Computed values

Formula	Space group	observed	Theory	Calculated E_gap [eV]
RbLi2P	Pmmn	-	r²SCAN	1.2
indium telluride chloride	Pmn2_1, no. 31	-	HSE06+D3	2.9
La4AsO4I	P4/mmm	-	HSE06	0.4
Br6CsPb2Rb	Pm, no. 6	-	HSE06	2.6
CsN2Nb	Fd-3m, no. 227	-	HSE06	2.6
LiBe2GaS4	I-4	-	HSE06	4.1
GeSbTe3Tl	P3m1, no. 156	-	HSE06	0.6
LiLuI3	P6322	-	r²SCAN+rVV10	0.0
thallium iodide	Cmcm, no. 63	band gap 2.87 eV (single crystal, 2 K, polarised reflectance)	G0W0 with spin-orbit coupling	2.8
Cl2SnZr	P-3m1, no. 164	-	r²SCAN+rVV10	0.0
LiMoO6Ta	R3, no. 146	-	DD-r²SCANH with spin-orbit coupling	4.4
O2S3Sb2Sr2	C2/c, no. 15	O2S3Sb2Sr2 (P21/c): band gap 2.44 eV (powder, diffuse reflectance)	HSE06	2.3